Calculated properties

DFT-PBEsol run on V2GeSn in Pmm2, #25 finished: density of electronic states g(E) within roughly 0.2 eV on either side of the Fermi level = 0.765 states/eV per atom
DFT (r2SCAN) run on Nb4Mn in I4/m, #87 finished: density of electronic states g(E) within roughly 0.2 eV on either side of the Fermi level = 0.875 states/eV per atom
hybrid DFT (HSE06) run on LaAu4ZnIn in I-4m2 finished: density of electronic states g(E) within roughly 0.2 eV on either side of the Fermi level = 0.355 states/eV per atom, G_VRH = 32.29 GPa, Young's modulus (Voigt–Reuss–Hill average) = 87.71 GPa, elastic tensor component C11 = 159.1 GPa, elastic tensor component C12 = 93.88 GPa, elastic tensor component C13 = 61.30 GPa
DFT (r2SCAN) run on BaCu2In in R-3m, #166, on the lattice of BaPt2In finished: density of electronic states g(E) within roughly 0.2 eV on either side of the Fermi level = 0.587 states/eV per atom, avg. Fermi velocity v_F = 5.060 10⁵ m/s, direction-averaged ω_p = 4.753 eV, ab-plane unscreened plasma frequency = 5.591 eV, direction-averaged ρλ = 14.96 10⁻¹⁶ Ω m², ρ_0λ within the basal plane = 11.48 10⁻¹⁶ Ω m²
DFT (r2SCAN) run on Zr5Zn in P-62m finished: density of electronic states g(E) within roughly 0.2 eV on either side of the Fermi level = 0.857 states/eV per atom, G_VRH = 44.63 GPa, Young's modulus (Voigt–Reuss–Hill average) = 115.4 GPa, elastic tensor component C11 = 148.7 GPa, elastic tensor component C12 = 54.17 GPa, elastic tensor component C13 = 66.70 GPa
hybrid DFT (HSE06) run on Ti2Ta5Mo in I4/mmm, #139 finished: density of electronic states g(E) within roughly 0.2 eV on either side of the Fermi level = 1.182 states/eV per atom
MVS run on MgPd2Cd in Fm-3m, #225, on the lattice of MgPd2Cu finished: density of electronic states g(E) within roughly 0.2 eV on either side of the Fermi level = 0.355 states/eV per atom, avg. Fermi velocity v_F = 8.797 10⁵ m/s
DFT (LDA) run on PbMgBiH in P4/nmm, #129, on the lattice of BaMgBiH finished: density of electronic states g(E) within roughly 0.2 eV on either side of the Fermi level = 0.155 states/eV per atom
DFT (LDA) run on Nb6IrNi in Pm-3 finished: density of electronic states g(E) within roughly 0.2 eV on either side of the Fermi level = 0.798 states/eV per atom
LDA (VWN) run on Ir3Rh in Pm-3m, #221 finished: density of electronic states g(E) within roughly 0.2 eV on either side of the Fermi level = 1.022 states/eV per atom, avg. Fermi velocity v_F = 6.139 10⁵ m/s
DFT-PBEsol run on Co2FeAl in Fm-3m, #225, -0.75% uniaxial strain along [111] finished: density of electronic states g(E) within roughly 0.2 eV on either side of the Fermi level = 0.282 states/eV per atom, avg. Fermi velocity v_F = 5.974 10⁵ m/s, spin polarization near the Fermi level = 53.55 %, maximum local spin moment = 2.723 μB, energy relative to the unstrained structure = 0.736 meV/atom, σ (uniaxial, tension positive) = -2.884 GPa; vs experiment: CoFe0.5Al0.5 (Pm-3m): ordered moment = 2.68 μB (film, 10 nm, for Fe, 300 K, XMCD sum rules)
WC run on RuIr3 in P-6m2, #187 finished: density of electronic states g(E) within roughly 0.2 eV on either side of the Fermi level = 1.051 states/eV per atom, avg. Fermi velocity v_F = 5.000 10⁵ m/s
DFT (LDA) run on Zr2TiNi in P4/mmm, #123 finished: density of electronic states g(E) within roughly 0.2 eV on either side of the Fermi level = 0.936 states/eV per atom, avg. Fermi velocity v_F = 2.997 10⁵ m/s
revTPSS run on ZrPtPdZn in I-4m2, #119 finished: density of electronic states g(E) within roughly 0.2 eV on either side of the Fermi level = 0.434 states/eV per atom, avg. Fermi velocity v_F = 2.454 10⁵ m/s
DFT (LDA) run on AgZrRuRh in F-43m finished: density of electronic states g(E) within roughly 0.2 eV on either side of the Fermi level = 1.071 states/eV per atom, avg. Fermi velocity v_F = 2.584 10⁵ m/s
optB88-vdW run on L11 PtPd in R-3m finished: density of electronic states g(E) within roughly 0.2 eV on either side of the Fermi level = 2.010 states/eV per atom, avg. Fermi velocity v_F = 3.289 10⁵ m/s